Simulation summary

Crystal & Space group & observed & Functional & Enthalpy of formation [eV per atom] \\
\hline
orthorhombic Tc3GaAl2Si3 & Pmmn & - & HSEsol & -0.79 \\
tetragonal RuOCl4 & I4 & - & optB86b-vdW & -0.62 \\
cubic ZnIn6As4Se4 & F-43m & - & r2SCAN+rVV10 & -0.52 \\
Sc3TiB8 & Fmmm & - & DFT (r2SCAN) & -0.94 \\
Sr9O7 & R-3m & - & DFT (PBEsol) & -2.40 \\
rhombohedral Ga7GeO12 & R-3 & - & DFT (r2SCAN) & -1.86 \\
rhombohedral ScMg9N2 & R3m & - & DFT (PBEsol) & -0.48 \\
hexagonal Ti2CuC & P63/mmc & - & DFT (r2SCAN) & -0.46 \\
monoclinic Ta7O16(BO3) & Pm & - & hybrid DFT (HSE06) & -2.87 \\
cubic GeP & Fm-3m & GeP (C2/m): formation enthalpy -24.3 kJ/mol (give or take 0.016, relative to white phosphorus, at 298 K, from the dissociation pressure) & DFT (r2SCAN) & 0.16 \\
trigonal Cs3Sc(PO4)2 & P-3m1 & - & DFT (r2SCAN) & -2.74 \\
AgScS2 & P-3m1 & - & r2SCAN+rVV10 & -1.44 \\
wurtzite CdS & P63mc & formation enthalpy -161.9 kJ/mol, or -0.839 eV/atom (hexagonal) & DFT (r2SCAN) & -0.81 \\
Ta2VIr3Ge3 & Imm2 & - & DFT (r2SCAN) & -0.65 \\
hexagonal Sc3Ru3GeSi2 & P-62m & - & DFT (r2SCAN) & -0.86 \\
cubic ZrPdSn & F-43m & - & DFT (r2SCAN) & -0.86 \\
tetragonal Nd2BiN2 & I4/mmm & - & r2SCAN+rVV10 & -0.86 \\
cubic Sr4TiNb3O12 & Im-3m & - & DFT (r2SCAN) & -3.19 \\
tetragonal Mo2O & I41/amd & - & DFT (r2SCAN) & -0.54 \\
CaGa2Al2As4 & P-3m1 & - & DFT (r2SCAN) & -0.68 \\
NbS3-I & P-1 & - & HSE06+D3 & -0.95 \\
rhombohedral RbRhS2 & R-3m & - & r2SCAN+rVV10 & -0.93 \\
tetragonal PtGa5 & I4/mcm & - & DFT (r2SCAN) & -0.30 \\
rhombohedral TiNb4MoSn2 & R3m & - & DFT (r2SCAN) & -0.06 \\
trigonal Ga3B19N16 & P-3m1 & - & DFT (r2SCAN) & -1.09 \\
cubic LaY3Sb4 & Pm-3m & - & DFT (r2SCAN) & -1.40 \\
cubic ordered Ba1.875Sr0.125BiAlO6 & F-43m & - & DFT (r2SCAN) & -2.45 \\
rhombohedral ordered Cd0.5Zn0.5Te0.5S0.5 & R3m & - & hybrid DFT (HSE06) & -0.71 \\
orthorhombic CrMnSi4 & Cmmm & - & DFT (r2SCAN) & -0.20 \\
cubic MnOs & Pm-3m & - & DFT (r2SCAN) & -0.06 \\
cubic Co2AlGe & Fm-3m & - & DFT (r2SCAN) & -0.27 \\
AgBi5S8 & C2/m & - & DFT (r2SCAN) & -0.40 \\